According to r2SCAN, scheelite calcium wolframate (+1% uniaxial strain along [001]) (remark: without LO-TO splitting) has a maximum zone-center phonon frequency (no LO-TO splitting) of 925 1/cm. In the lab, unstrained CaWO4 (I41/a) shows a highest zone-centre phonon of 911 cm⁻¹ (room-temperature Raman scattering).
At the r2SCAN level, YLaS2 in R-3m shows a lowest Γ-point phonon frequency excluding acoustic modes (imaginary reported as negative) of 94.38 1/cm, a phonon contribution to the basal-plane electrical resistivity at 300 K of 21.18 micro-ohm cm, a phonon contribution to the c-axis resistivity at 300 K of 20.63 micro-ohm cm, an electron-phonon interaction constant lambda of 0.464 and an electron MFP at 300 K of 6.225 nm.
According to r2SCAN, HgMg2SeTe2 in P1 has a frequency of the highest optical mode at Γ in the computed cell of 279.2 1/cm.
At the r2SCAN level, NaLiZnSiSe4 in Pc (remark: doubtful) shows a directionally averaged hole effective mass (harmonic mean) of 1.434 m0.
At the TPSS level, PdTiGe in P-6m2 shows a formation energy from the elements of -0.7 eV/atom.
According to TASK, CdLiSeCl in R3m has a theoretical direct gap Eg,dir of 3.048 eV.
At the r2SCAN level, VMo2 in P-3m1 shows a D(E) averaged from about 0.2 eV below to about 0.2 eV above EF of 0.539 states/eV per atom, a mean Fermi speed of 6.388 10⁵ m/s, a Drude plasma energy ħω_p averaged over directions of 7.022 eV, an ab-plane unscreened plasma frequency of 6.630 eV, an intraband plasma energy for polarisation parallel to the c axis of 7.747 eV and a mean ρ0 × λ over crystal directions of 7.717 10⁻¹⁶ Ω m².
At the r2SCAN level, Nb4CN3 in Fmm2 shows a V/N of 11 Å3/atom.
According to r²SCAN+D3(BJ), NaICl2 in P63/mmc (remark: without LO-TO splitting) has a maximum zone-center phonon frequency (no LO-TO splitting) of 293 1/cm.
At the PET-OMAD-S (machine-learned potential) level, pyrite-type germanium(IV) oxide shows a Voigt–Reuss–Hill shear modulus of 150.9 GPa, an E_Hill of 379.1 GPa, a C11 of 456.0 GPa, a C12 of 161.1 GPa, a C44 of 153.2 GPa and a ν (Hill average) of 0.256. Measurements on GeO2 (amorphous, glass) find a Young's modulus of 43.3 GPa. Measurements on GeO2 (amorphous, vitreous) find a Poisson's ratio of 0.19 (77 K). Measurements on GeO2 (tetragonal, P42/mnm) find a shear modulus of 150 GPa.
According to MACE-MPA-0 (machine-learned potential), Au3Sr2Ge in R-3m has a Voigt–Reuss–Hill shear modulus of 15.05 GPa, an E_Hill of 41.00 GPa, a C11 of 74.51 GPa, a C12 of 35.59 GPa, a C13 of 39.69 GPa and a C33 of 68.08 GPa.
At the HSE06 level, La3Cs3S3Te2Se in Cm shows a theoretical energy gap of 2.6 eV.
At the B3LYP level, ordered GaP0.6As0.4 in Cm (at 2 GPa) shows a theoretical energy gap of 2.6 eV. Experimentally, GaP0.6As0.4 (alloy, F-43m) at ambient pressure has a band gap of 2.1 eV (300 K).
At the PET-MAD-S 1.6 (machine-learned potential) level, GaNb4C2P in P-6m2 shows a lowest Γ-point phonon frequency excluding acoustic modes (imaginary reported as negative) of 87.83 1/cm.
At the LDA level, Ru3Mo in Pmm2 shows a D(E) averaged from about 0.2 eV below to about 0.2 eV above EF of 0.917 states/eV per atom and a mean Fermi speed of 4.470 10⁵ m/s.
At the PBEsol level, strontium indium oxide (SrIn2O4) in Pnma (+1.2% uniaxial strain along [001]) shows a ΔE vs. the undeformed cell of 1.040 meV/atom and a uniaxial stress (tension positive) of 2.110 GPa.
According to HSE06, InAlPAs in Pmm2 (-3.6% biaxial strain in the (010) plane) has a theoretical energy gap of 1.5 eV.
According to HISS, TaTiCrC3 in Imm2 has a net magnetization of 0.5 Bohr magnetons per atom.
At the SOGGA level, HfTiNb6 in Cmmm shows a V/N of 18 Å3/atom.
At the SevenNet-0 (machine-learned potential) level, PtAg2CuAl4 in P3m1 shows a V/N of 16 Å3/atom.
According to LDA, InGa3AsBi3 in Amm2 (on the lattice of InAl3AsBi3) has a theoretical energy gap of 0.0 eV.
According to r2SCAN, Al3Cu2 in P-3m1 (+2% uniaxial strain along [11-20], other dimensions held) has an average nearest-neighbour interatomic distance of 2.461 Å, a shortest Cu–neighbor distance in the first coordination shell of 2.449 Å and a first-shell Cu bond distance (max.) of 2.893 Å.
At the PET-OMAD-S+D3(BJ) (machine-learned potential) level, ScLiCl4 in P2/m (remark: without LO-TO splitting) shows a maximum zone-center phonon frequency (no LO-TO splitting) of 384 1/cm.
According to PBEsol, AlAu2Pd2 in I4/mmm has a V/N of 15 Å3/atom.
According to HSE06, AuAgZr in I4mm has a lowest Γ-point phonon frequency excluding acoustic modes (imaginary reported as negative) of 108.0 1/cm.
According to HSE06, Ni2CoIrSi2 in P4mm (on the lattice of IrPdNi2Si2) (remark: doubtful: the run may have ended in a false, metastable or unconverged electronic or spin state) has a D(E) averaged from about 0.2 eV below to about 0.2 eV above EF of 0.206 states/eV per atom and a spin polarization ratio near the Fermi energy of -45.84 %.
According to HSE06, ZrLaSi3 in P63/mmc (remark: doubtful: it includes the strain energy of another functional's geometry) has a formation energy from the elements of -0.8 eV/atom.
According to LDA, wurtsalt ZrZnN2 has a V/N of 12 Å3/atom.
At the vdW-DF-cx level, Mg3HgS4 in P-43m (+1% biaxial strain in the (110) plane) shows a theoretical energy gap of 2.0 eV.
At the MVS level, ZrPt2S2Se4 in P3m1 shows a theoretical direct gap Eg,dir of 1.076 eV.
According to rev-vdW-DF2, Bi2SnIn2 in C2/m (+1% biaxial strain in the (100) plane) has a mean in-plane normal stress in the tension-positive convention of 0.460 GPa.
At the optB88-vdW level, Ta3In in P4/mmm shows a theoretical energy gap of 0.0 eV.